With r²SCAN+D3, we obtain for HgTe (mercury telluride) (space group #216) (remark: without LO-TO splitting) a highest-frequency Γ mode without LO–TO splitting of 105 cm⁻¹. Experimentally, HgTe (zinc blende, F-43m) has a highest zone-centre phonon of 116 cm⁻¹ (film, 1.5 K, resonant Raman scattering).

With revPBE, we obtain for L12 PdAu3 (space group Pm-3m) a heat of formation of -0.1 eV atom⁻¹. As measured, PdAu3 (alloy, Fm-3m) has a formation enthalpy of -32 kJ/mol (298 K, direct reaction calorimetry).

With HSE06, we obtain for Ni3P (space group I-4) a spin moment at the Ni site of 0.82 Bohr magnetons.

With r²SCAN, we obtain for D019 lanthanum trialuminide an average volume per atom of 22 Å³/atom.

Calculations on spinel iron chromite with LDA yield an average volume per atom of 10 Å³/atom. When FeCr2O4 (Fd-3m) is measured, the volume is 10.50 Å³/atom (diffraction).

Calculations on orthoferrite SmFeO<sub>3</sub> (space group #62) with PBE0 yield a heat of formation of -2.7 eV atom⁻¹. Measurements on it find a formation enthalpy of -1367 kJ/mol (compiled experimental thermochemistry).

With an optimally tuned hybrid, we obtain for Sm<sub>2</sub>O<sub>3</sub> (samaria) (space group #12) (r²SCAN-relaxed geometry) (remark: 4f levels left out) a calculated E<sub>g</sub>^dir of 6.07 eV. Experimentally, Sm2O3 (B-form, C2/m) has an optical gap of 5.04 eV (film, 298 K, UV absorption edge).

Calculations on BaGd<sub>2</sub>CuO<sub>5</sub> (Gd211) (space group #62) with HSE06 yield a length of lattice vector a of 12.288 Å, a b-axis lattice constant of 5.713 Å and a c-axis lattice parameter of 7.252 Å. In experiments on it, a = 12.321, b = 5.724, c = 7.226 Å (diffraction, on the paper's own axes).

Calculations on spinel manganese ferrite (space group #227) with rev-vdW-DF2 yield a length of lattice vector a of 8.388 Å. As measured, it has a = 8.499 Å (jacobsite, spinel, 298 K, X-ray diffraction).

With AM05, we obtain for Be<sub>4</sub>B (tetraberyllium boride) (space group #129) a bulk modulus B<sub>0</sub> of 141 GPa. Experimentally, it has a bulk modulus of 132 GPa (ceramic, contains BeO and BeB2 impurities and some porosity).

Calculations on Cs<sub>2</sub>ZnSn<sub>3</sub>Se<sub>8</sub> (space group #19) with SCAN yield an average volume per atom of 34 Å³/atom. Experimentally, Cs2ZnSn3Se8 (P212121) has a volume of 32.44 Å³/atom (293 K, diffraction).

Calculations on hexagonal copper(II) selenide with LAK yield a length of lattice vector a of 4.066 Å and a c-axis lattice parameter of 17.752 Å. In experiments on CuSe (P63/mmc), a = 3.939, c = 17.25 Å (α, klockmannite, sub-cell, X-ray diffraction).

With rev-vdW-DF2, we obtain for tetragonal TlInSe2 (space group I4/mcm) an average volume per atom of 28 Å³/atom. In experiments on TlInSe2 (I4/mcm), the volume is 27.77 Å³/atom (diffraction).

With RPBE, we obtain for cubic STO (space group #221) a heat of formation of -2.9 eV atom⁻¹. Experiment gives it a formation enthalpy of -1671 kJ/mol (298 K, Kubaschewski's thermochemical tables).

Calculations on Er<sub>3</sub>Al<sub>5</sub>O<sub>12</sub> (erbium aluminum garnet) (space group #230) with revPBE+D3 yield an average volume per atom of 11 Å³/atom. In the lab, Er3Al5O12 (Ia-3d) shows a volume of 10.78 Å³/atom (293 K, diffraction).

Calculations on CsCl-type CsBr (space group Pm-3m) with rev-vdW-DF2 yield a bulk modulus B<sub>0</sub> of 16 GPa. As measured, it has a bulk modulus of 16 GPa (cubic, 293 K, polycrystalline average calculated from single-crystal elastic data).

Calculations on wolframite-type MgWO4 (space group P2/c) with B3LYP (remark: without LO-TO splitting) yield a highest-frequency Γ mode without LO–TO splitting of 919 cm⁻¹. In experiments on it, the highest zone-centre phonon is 916.8 cm⁻¹ (wolframite, single crystal, Raman scattering).

With HSE06, we obtain for RhSn2 (space group I4/mcm) an average volume per atom of 19 Å³/atom. When it is measured, the volume is 19.25 Å³/atom (diffraction).

With PBEsol, we obtain for TmPO4 (space group I41/amd) a heat of formation of -3.2 eV atom⁻¹. Measurements on it find a formation enthalpy of -1965 kJ/mol (powder, 298.15 K, oxide-melt solution calorimetry).

Calculations on eta-AuSn<sub>4</sub> (space group #68) (r²SCAN-relaxed geometry) with RPA yield a cohesion energy of 3.35 eV atom⁻¹.

Calculations on O'3-NaNiO2 (space group C2/m) with AM05 yield a shear modulus of a randomly oriented polycrystal of 66.0 GPa, an isotropic Young's modulus of 166 GPa, an isotropic transverse contraction ratio of 0.257, a c<sub>11</sub> of 156 GPa, a c<sub>12</sub> of 87.1 GPa and a c<sub>13</sub> of 56.8 GPa.

With r²SCAN+D4, we obtain for rock-salt silver bromide a highest phonon frequency as q → 0 including the nonanalytic term of 131 cm⁻¹ and an ω<sub>LO</sub>(Γ) of 131 cm⁻¹. In the lab, it shows a zone-centre LO phonon of 138 cm⁻¹ (NaCl type).

Calculations on C15 LuIr<sub>2</sub> with RPBE yield an average volume per atom of 18 Å³/atom. In experiments on it, the volume is 17.30 Å³/atom (diffraction).

Calculations on honeycomb lithium iridate with AM05 yield a spin moment at the Ir site of 0.00 Bohr magnetons. Experiment gives it an ordered moment of 0.4 μB (for Ir, 5.9 K, neutron powder diffraction).